First-principles data

Formula & Symmetry & Case & Theory & Remark & Result & lab value \\
\hline
chalcopyrite MgSiP$_2$ & - & shear strain of +2.25% between the [100] and [001] directions & MACE-MPA-0 (machine-learned potential) & - & strain energy 1.529 meV/atom; shearing stress (τ) 1.030 GPa & - \\
YNbO$_4$ & I4$_1$/amd & - & DD-r2SCANH & - & calculated band gap 6.74 eV & YNbO4 (monoclinic fergusonite, C2/c): band gap 4.55 eV (powder, UV-vis diffuse reflectance) \\
BaCaLa2O5 & Immm & - & HSE & - & calculated direct gap E$_g$,dir 3.945 eV & - \\
Lu$_2$ZrP$_3$ & I4/mmm & - & MS-B86bl & - & DOS near E$_F$ (about ±0.4 eV) 0.252 states/eV per atom & - \\
Ca2FeO2F2 & I4/mmm & - & HSE03 & - & average volume per atom 13.1 Å^3/atom & - \\
CrPt$_2$Ni$_2$ & C2/m & - & PBEsol+SOC & not the ground state & magnetic moment per atom 0.21 μB per atom & - \\
SrPd$_2$Al$_3$ & P6/mmm & - & HSE & - & elastic stiffness c33 168.6 GPa; elastic stiffness c44 50.79 GPa; polycrystalline Poisson's ratio ν (Hill average) 0.288; longitudinal sound velocity v$_l$ (polycrystalline) 5.245 km s⁻¹; isotropic aggregate V$_S$ 2.863 km s⁻¹; Debye temperature from elastic constants 356.6 K & - \\
LaYRhPd & Amm2 & at the lattice parameters of LaYRhNi & r²SCAN & - & calculated band gap 0.00 eV & - \\
PdAu$_4$Sn & C2/m & - & HSE & - & bulk modulus B 134 GPa & - \\
Al$_2$AsSb & P$\bar{4}$m2 & - & PET-MAD-S 1.6 (machine-learned potential) & - & lowest zone-center optical phonon frequency (negative if imaginary) 83.17 cm-1 & - \\
AgAuIn$_2$ & P$\bar{3}$m1 & - & vdW-DF-cx & - & DOS near E$_F$ (about ±0.2 eV) 0.413 states/eV per atom; mean magnitude of the group velocity on the Fermi surface 10.27 10⁵ m/s & - \\
Cs2KI3 & P-3m1 & - & PET-MAD-S 1.6 (machine-learned potential) & - & average volume per atom 53.4 Å^3/atom & - \\
4H-Ge & P63/mmc & -1.6% uniaxial strain along [11-20] & SG4 & - & strain energy 2.278 meV/atom; σ$_{uniaxial}$ (tensile > 0) -2.002 GPa & - \\
MgSc$_3$Co$_2$ & P4/mmm & - & HSE & - & average volume per atom 18.9 Å^3/atom & - \\
4H-ZnS & P63mc & +2.4% uniaxial strain along [11-20] & vdW-DF3-opt2 & - & strain energy 2.661 meV/atom; σ$_{uniaxial}$ (tensile > 0) 2.071 GPa & - \\
HfAl$_5$ & Cmmm & +1% [001] uniaxial strain & PET-OMat-S (machine-learned potential) & - & average volume per atom 17.0 Å^3/atom & - \\
Sn$_7$SSe$_5$Te & R3m & - & DFT-LDA & doubtful: it includes the strain energy of another functional's geometry & formation enthalpy -0.37 eV/atom & - \\
CuAg$_2$C$_3$N$_3$S$_3$ & Cm & (001) biaxial strain, ε = +1.2% & DFT-LDA & - & calculated band gap 1.80 eV & - \\
CdMgO$_2$ & P4/mmm & - & HSE & without LO-TO splitting & highest Γ-point phonon frequency 509 cm-1 & - \\
L12 Cu$_3$Al & - & - & AM05 & doubtful: it includes the strain energy of another functional's geometry & relative energy vs. the Fm$\bar{3}$m polymorph -12.01 meV/atom & - \\
SnH$_4$ & C2/c & pressure: 3 GPa & r2SCAN+D3(BJ) & - & lowest zone-center optical phonon frequency (negative if imaginary) 50.04 cm-1 & - \\
Cs$_2$PdTe$_2$ & Immm & - & GGA-PBEsol & - & m$_e$* 0.62 mₑ & - \\
Si$_2$TeS$_3$ & C2 & - & GGA-PBEsol & - & average volume per atom 24.8 Å^3/atom & - \\
SnZnO$_2$ & I4$_1$/amd & - & GGA-PBEsol & - & average volume per atom 13.1 Å^3/atom & - \\
TiPdIn & Cmcm & - & r2SCAN+D3(BJ)-ATM & - & magnetic moment per atom 0.23 μB per atom & - \\
Ni$_4$CuAl$_3$ & P4/mmm & - & r2SCAN+rVV10 & - & DOS near E$_F$ (about ±0.2 eV) 0.445 states/eV per atom & - \\
MgLa2ZrO6 & R3 & - & r²SCAN & doubtful & calculated direct gap E$_g$,dir 4.865 eV & - \\
LuAsTe & P4/nmm & - & HSE & - & average volume per atom 23.9 Å^3/atom & - \\
TaNb$_3$Pt & Cmmm & - & DFT-LDA & doubtful: it includes the strain energy of another functional's geometry & formation enthalpy -0.21 eV/atom & - \\
Ti$_2$Ir & I4/mmm & - & r²SCAN & - & lattice parameter a 3.058 Å; cell parameter along the c axis 9.773 Å; crystal density 10.46 g/cm³; average nearest-neighbor distance ⟨d$_{NN}$⟩ 2.681 Å & - \\
In2Ga2P2SbAs & P2 & - & r2SCAN+rVV10 & - & average volume per atom 25.4 Å^3/atom & - \\
CaAl$_2$Ga$_2$O$_7$ & P$\bar{1}$ & - & HSE & - & calculated band gap 5.13 eV & - \\